Computed values

## ScAlN2 (space group P3m1), at 2.5 GPa
HSE06 hybrid DFT results
calculated energy gap: 4.47 eV

## LiCuIn2Te3Se (space group Cm)
GW (G0W0@HSE06) results
calculated energy gap: 1.24 eV

## ZrMoWO8 (space group P3m1)
HSE06+D3 results
calculated energy gap: 4.84 eV

## SrMg2As2 (space group P-3m1)
WC results
calculated energy gap: 1.43 eV

## barium hexafluoridoplatinate(IV) (BaPtF6) (space group R-3m)
HSE06 hybrid DFT results
calculated energy gap: 4.76 eV

## Sc2HfRu3Si3 (space group Amm2)
mBEEF results
calculated energy gap: 0.00 eV

## chalcopyrite zinc silicon nitride, (110) plane strained biaxially by -1%
r²SCAN+D3(BJ) results
calculated energy gap: 3.78 eV

## SrCaAs2 (space group P-6m2)
HSE06 hybrid DFT results
calculated energy gap: 0.42 eV

## NiAl4Si (space group P4/mmm)
AM05 results
calculated energy gap: 0.00 eV

## Ag2CaSnS4 (space group I-42m)
DFT-LDA results
calculated energy gap: 0.90 eV

## Ir3Cu (space group P4/mmm)
HSE06 hybrid DFT results
calculated energy gap: 0.00 eV

## alpha-plumbous oxide (space group P4/nmm)
DD-PBE0 results
calculated energy gap: 1.99 eV
experiment: band gap 1.94 eV (300 K, optical absorption)

## Y3AlN (space group Pm-3m), (111) plane strained biaxially by +1.6%
HSE06 hybrid DFT results
calculated energy gap: 0.00 eV

## potassium metaborate (KBO2) (space group I-42d)
HSE06 hybrid DFT results
calculated energy gap: 8.25 eV

## ZnHgS2 (space group I-42d)
GW (G0W0@HSE06) results
calculated energy gap: 1.87 eV

## Cd4S2SeTe (space group I-42m)
TASK results
calculated energy gap: 2.03 eV

## Mg5SSeTe3 (space group R3m), +0.8% uniaxial strain along [0001]
evGW0@r²SCAN results
calculated energy gap: 3.19 eV

## Cs2KWF6 (space group Fm-3m)
r²SCAN+D3(BJ)+SOC results
calculated energy gap: 0.00 eV

## Ru2Al3 (space group I4/mmm), [100] axis strained uniaxially by +2%
r²SCAN+rVV10+SOC results
calculated energy gap: 0.00 eV

## Ta2HfC2Si (space group I4mm), on the lattice of Ta2NbC2Si
DFT (PBEsol) results
calculated energy gap: 0.00 eV

## Ga3As2Sb (space group Cmc2_1)
HSE06 hybrid DFT results
calculated energy gap: 0.85 eV

## ZrSSe (space group R-3m)
r²SCAN+D3(BJ) results
calculated energy gap: 0.87 eV
experiment: ZrSSe (P-3m1): band gap 1.46 eV (single crystal, n-type, approximate)

## Ba3Mg2Cu2P4 (space group P-3m1), in the unit cell of Ba3Mg2Cu2As4
GW (G0W0@r²SCAN) results
calculated energy gap: 0.72 eV

## Sr3Al2As3P (space group C2), [100] axis strained uniaxially by -1.2%
BEEF-vdW results
calculated energy gap: 1.42 eV